CuAlCl4 (Pna21): calculated and measured properties

Volume. Calculations give 23.44 Å³/atom with r2SCAN+rVV10. Experiment gives 25.06 Å³/atom (293 K, diffraction).